Calculated properties

According to r2SCAN+U, triclinic Fe7 O15 Ti3 (P-1, triclinic) has a compression modulus of 195 GPa.
According to DFT (r2SCAN), orthorhombic Lu1 O9 Ta3 (Pnma, orthorhombic) has a compression modulus of 184 GPa.
At the DFT (r2SCAN) level, orthorhombic Nb1 Sn1 Ti2 (Cmcm, orthorhombic) shows a compression modulus of 137 GPa.
Measurements on Ca1 Sb2 (P21/m) find a bulk modulus of 34.7 GPa (powder, synchrotron X-ray diffraction in a diamond anvil cell). According to r2SCAN+rVV10, monoclinic Ca1 Sb2 (C2/m, monoclinic) has a compression modulus of 41 GPa.
At the DFT (r2SCAN) level, cubic Cd1 Gd2 Ru1 (Fm-3m, cubic) shows a compression modulus of 81 GPa.
According to DFT (r2SCAN), orthorhombic Cu5 Si3 Y1 (Pnma, orthorhombic) has a compression modulus of 135 GPa.
According to r2SCAN+U, monoclinic Fe1 Mo2 Na1 O8 (C2/c, monoclinic) has a compression modulus of 39 GPa.
According to DFT (r2SCAN), hexagonal H2 La1 Pt1 Tl1 (P6₃/mmc, hexagonal) has a compression modulus of 87 GPa.
According to DFT (r2SCAN), tetragonal Ba4 Nb9 O18 Zr1 (I4/mmm, tetragonal) has a compression modulus of 191 GPa.
In the lab, CaO (Fm-3m) shows a bulk modulus of 111 GPa (lime, 298 K, isothermal). According to r2SCAN+U, rock-salt CaO has a compression modulus of 117 GPa.
At the DFT (PBEsol) level, beta-DyAl3 (R-3m) shows a compression modulus of 82 GPa.
According to DFT (r2SCAN), tetragonal Al1 Sb3 Ti2 (P-4m2, tetragonal) has a compression modulus of 98 GPa.
According to DFT (r2SCAN), tetragonal Hf3 Te1 (P4/nmm, tetragonal) has a compression modulus of 47 GPa.
At the DFT (r2SCAN) level, triclinic Ni13 Pd2 (P-1, triclinic) shows a compression modulus of 201 GPa.
According to DFT (PBEsol), Ac3P2S (Immm) has a compression modulus of 75 GPa.
At the r2SCAN+rVV10 level, cubic Ge3 Pa1 (Pm-3m, cubic) shows a compression modulus of 116 GPa.
According to DFT (r2SCAN), monoclinic Cd2 In1 Li1 S4 (Cm, monoclinic) has a compression modulus of 48 GPa.
At the DFT (r2SCAN) level, tetragonal Ge2 In1 Y2 (P4/mbm, tetragonal) shows a compression modulus of 74 GPa.
At the DFT (r2SCAN) level, orthorhombic Ga1 Ni1 Sr2 (Amm2, orthorhombic) shows a compression modulus of 31 GPa.
At the DFT (r2SCAN) level, tetragonal La1 Nb4 O6 (P4/mmm, tetragonal) shows a compression modulus of 217 GPa.
At the r2SCAN+rVV10 level, GdO(NO3) (Aem2) shows a compression modulus of 51 GPa.
According to r2SCAN+rVV10, triclinic Cu1 F6 Sn1 (P-1, triclinic) has a compression modulus of 38 GPa.
At the DFT (PBEsol) level, monoclinic Ru1 Si24 Ta11 (C2, monoclinic) shows a compression modulus of 198 GPa.
In the lab, VO2 (monoclinic M1, P21/c) shows a bulk modulus of 194 GPa (single crystal, 300 K, single-crystal XRD equation of state). According to DFT (r2SCAN), paramontroseite VO2 (Pnma) has a compression modulus of 88 GPa.